Simulation summary

## Ba1 Cu1 F4 (Cmcm, #63)
HSE06 results
volume: 14.6 Å³ per atom
observed: Ba1 Cu1 F4 (Cmc21): volume = 14.46 Å³/atom (diffraction)

## Cu1 Mn2 Na1 O6 (Cmcm, #63)
r2SCAN+rVV10 results
volume: 10.5 Å³ per atom

## Ca1 Pd1 Po1 (F-43m, #216)
r2SCAN results
volume: 26.1 Å³ per atom

## Br1 Eu1 N1 Sr1 (P2/m, #10)
r2SCAN results
volume: 23.6 Å³ per atom

## Cu1 Mn3 Zn1 (I4mm, #107)
r2SCAN results
volume: 13.7 Å³ per atom

## As6 Ca4 Pd7 (Im-3m, #229)
r2SCAN results
volume: 18.3 Å³ per atom

## Cs1 Se4 Zr2 (P2/m, #10)
r2SCAN+rVV10 results
volume: 31.1 Å³ per atom

## Bi2NpO6Cl (P-3), no spin
r2SCAN+rVV10 results
volume: 18.7 Å³ per atom

## Hg3 Te4 Zn1 (I-42m, #121)
r2SCAN+rVV10 results
volume: 32.9 Å³ per atom

## Li2 Mn3 Ni1 O8 (R-3m, #166)
r2SCAN results
volume: 9.7 Å³ per atom

## Cs1 Fe4 K1 O7 (P312, #149)
r2SCAN results
volume: 12.8 Å³ per atom

## B2 Be1 Li2 O5 (C2, #5)
HSE06 results
volume: 7.0 Å³ per atom